Simulation summary

Crystal & Symmetry & System & Theory & Remark & Result & measured \\
\hline
Rb2NaAlH6 & Fm-3m & - & LDA & - & calculated widest DOS gap near the Fermi level EF 2.102 eV; calculated energy gap between occupied and unoccupied states 2.102 eV & - \\
BaCl2H2O7 & No. 15 & P substitutional on O (site 4 of 4), 1 in 14 & LAK & - & net spin magnetic moment per cell 1 Bohr magnetons; maximum spin magnetic moment on a single atom 0.387 Bohr magnetons & - \\
zircon (O4SiZr) & - & Be substitutional on Si, 25% Be & HSE06 & - & calculated widest DOS gap near the Fermi level EF 4.647 eV; calculated energy gap between occupied and unoccupied states 0.000 eV; net spin magnetic moment per cell 2 Bohr magnetons; maximum spin magnetic moment on a single atom 0.382 Bohr magnetons & undoped O4SiZr (body-centred tetragonal, I41/amd): band gap 6.5 eV (approximate) \\
(100)-oriented HfSiTa surface & No. 129 & 5.7 Å film & SCAN+rVV10 & - & near-Fermi-level density of states (DOS, window half-width ≈ 0.2 eV) 0.942 states/eV per atom & - \\
L12 Ir3V & - & W substitutional on vanadium, 1 in 8 & PET-MAD-S 1.6 (machine-learned potential) & - & ΔE_sub 0.69 eV & - \\
InSbSe3 & No. 156 & two-dimensional structure, 2 layers & r2SCAN+D3(BJ)-ATM & - & calculated energy band gap 0.59 eV & bulk InSbSe3 (α, orthorhombic): band gap 1.1 eV \\
Ni2Se2Tl & No. 139 & - & rVV10 & - & near-Fermi-level density of states (DOS, window half-width ≈ 0.2 eV) 0.947 states/eV per atom & - \\
(110)-oriented Al4Co3Cu surface & No. 123 & 6.0 Å film & PBEsol & - & near-Fermi-level density of states (DOS, window half-width ≈ 0.2 eV) 0.782 states/eV per atom & - \\
AsPd2 & No. 9 & neutral Pd vacancy (next to 4 As and 8 Pd), 36-atom cell & r²SCAN & - & near-Fermi-level density of states (DOS, window half-width ≈ 0.4 eV) 0.371 states/eV per atom & - \\
IrPZr & No. 62 & S substitutional on P, 1 in 8 & HSE06 & - & ΔE_sub 1.64 eV & - \\
(001)-oriented BiZr surface & No. 198 & 8.6 Å film & r2SCAN+rVV10+SOC & - & vacuum work function 3.94 eV & - \\
(101)-oriented Ba2LaRh surface & No. 129 & 8.0 Å film & HSE12s & - & vacuum work function 2.37 eV & - \\
Mg2Pt3Pd8 & P-1 & - & PBEsol & without LO-TO splitting & highest Γ-point phonon frequency 280 cm-1 & - \\
CuSr2 & No. 140 & Ni substitutional on Cu, 1 in 8 & PBEsol & - & near-Fermi-level density of states (DOS, window half-width ≈ 0.4 eV) 0.810 states/eV per atom & - \\
ordered Sc0.625Al0.375N & No. 99 & Si substitutional on Al (site 2 of 2), 16.7% Si & MS1 & - & calculated widest DOS gap near the Fermi level EF 0.904 eV; calculated energy gap between occupied and unoccupied states 0.000 eV & - \\
Hf2IrSi2 & No. 127 & - & r²SCAN & doubtful: two programs disagree under PBEsol & extinction coefficient k at 589 nm 2.158 & - \\
Au2CuZn4 & R-3m & - & LDA & doubtful & near-Fermi-level density of states (DOS, window half-width ≈ 0.4 eV) 0.246 states/eV per atom & - \\
MoNbSe4 & No. 12 & two-dimensional structure, 2 layers & HSE06+D3(BJ) & - & near-Fermi-level density of states (DOS, window half-width ≈ 0.2 eV) 0.387 states/eV per atom & - \\
ordered Cd0.5Hg0.5S0.625Te0.375 & No. 6 & neutral Hg vacancy (site 2 of 4), 32-atom cell & HSE06 & - & calculated widest DOS gap near the Fermi level EF 0.274 eV; calculated energy gap between occupied and unoccupied states 0.000 eV & - \\
CaCdCu4Si2Te8 & No. 38 & - & HSE06 & - & average volume per atom 29.1 A^3/atom & - \\
(100)-oriented FH2K3 surface & No. 71 & 3.9 Å film & PBEsol & - & conduction band minimum below the vacuum level 0.64 eV & - \\
alpha-Pt2Si & - & Li substitutional on Pt, 1 in 32 & PBEsol & - & near-Fermi-level density of states (DOS, window half-width ≈ 0.4 eV) 0.300 states/eV per atom & - \\
chalcopyrite AlCuSe2 & - & - & r²SCAN & - & average volume per atom 21.6 A^3/atom & volume 21.54 Å³/atom (diffraction) \\
MoV4Zr & No. 216 & Ta substitutional on vanadium, 1 in 16 & HISS & - & near-Fermi-level density of states (DOS, window half-width ≈ 0.4 eV) 0.812 states/eV per atom & - \\